Calculated properties

In2Te3, isolated sheet, bilayer, parallel stacking, Te over In / DFT (LDA) / electronic density of states near the Fermi level (within about 0.2 eV): 0.550 states/eV per atom
PbSe, isolated sheet, two monolayers stacked with a 180° twist, lead above lead / rev-vdW-DF2 / interlayer binding energy of the bilayer: 0.310 J/m2
orthorhombic K2PtSeS in Pmmn, 2/2 superlattice / DFT (LDA) / orientationally averaged effective hole mass (harmonic average): 1.354 m_e
hcp Hf in P63/mmc / DFT (LDA) / electronic density of states near the Fermi level (within about 0.4 eV): 0.948 states/eV per atom / direction-averaged ωp: 4.138 eV / intraband plasma energy for polarisation parallel to the basal plane: 4.079 eV / c-axis Drude plasma frequency: 4.252 eV / orientation-averaged ρλ product: 13.72 10⁻¹⁶ Ω m² / basal-plane ρλ: 15.03 10⁻¹⁶ Ω m²
trigonal RbAu3PBr in P3m1 / DFT-PBEsol / GH: 8.48 GPa / modulus of elasticity (Hill average): 21.63 GPa / elastic tensor component C11: 42.87 GPa / elastic tensor component C12: 18.36 GPa / elastic tensor component C13: 10.05 GPa / elastic tensor component C33: 12.90 GPa
tetragonal LaScNb2O8 in I-4 / DFT-PBEsol (remark: doubtful) / CBM effective mass: 4.33 m_e
TiMoSeS in P3m1 / DFT (r2SCAN) / electronic density of states near the Fermi level (within about 0.4 eV): 0.717 states/eV per atom
CuI, isolated sheet, two monolayers stacked with a 180° twist, iodine above iodine / PBE+D3(BJ) / E_vac − E_VBM: 4.69 eV
trigonal CuGeO2 in P3m1 / DFT (LDA) / volume: 12.3 Å³/atom
CoCl2, isolated sheet, bilayer, parallel stacking, Cl over Cl / DFT (LDA) / highest spin magnetic moment among all atomic sites: 2.403 μB
monoclinic HfTiN2 in C2/m / PET-OMat-S (machine-learned potential) / bulk modulus B0: 251 GPa
BiSbSe3, isolated sheet, two monolayers stacked with a 180° twist, selenium above selenium / hybrid DFT (HSE06) (remark: doubtful) / electron affinity: 4.94 eV
CuAu-ordered Ga2PAs / PET-OMAD-S (machine-learned potential) / bulk modulus B0: 71 GPa
tetragonal BaSrTaSnO6 in P4mm, 1/1 superlattice / SCAN (remark: doubtful: it includes the strain energy of another functional's geometry) / formation energy from the elements: -2.83 eV/atom
hexagonal SrMnO3 in P63/mmc / PBE+U / magnetic moment per atom: 0.60 μ_B/atom
orthorhombic InI in Cmcm / HSE06@PBE / theoretical bandgap energy: 1.30 eV
Cu4CoNiSn2 in Amm2, 1 + 1 superlattice / SevenNet-0 (machine-learned potential) / formation energy from the elements: -0.02 eV/atom
FeCoPdPtB4 in Pm, 1 + 1 superlattice / DFT-PBE / electronic density of states near the Fermi level (within about 0.4 eV): 0.308 states/eV per atom
trigonal ScGaIn2O6 in P-3m1, 2/2 superlattice / SevenNet-l3i5+D3(BJ) (machine-learned potential) / volume: 12.4 Å³/atom
c-Si / DFT (LDA) / volume: 19.7 Å³/atom [experimental value: volume = 20.02 Å³/atom (diffraction)]
GaTe, sheet, two layers, turned 180°, Te over Ga / HSEsol / E_vac − E_VBM: 5.30 eV
cubic CrN / DFT (r2SCAN) (remark: not the ground state; doubtful) / volume: 9.2 Å³/atom [experimental value: volume = 8.92 Å³/atom (diffraction)]
trigonal ZrSSe in P3m1 / rev-vdW-DF2 / GH: 25.61 GPa / modulus of elasticity (Hill average): 62.55 GPa / elastic tensor component C11: 126.0 GPa / elastic tensor component C12: 26.18 GPa / elastic tensor component C13: 10.24 GPa / elastic tensor component C33: 42.15 GPa
trigonal SnGeS3Se in P3m1, 2/2 superlattice / PBE+D3(BJ) / formation energy from the elements: -0.35 eV/atom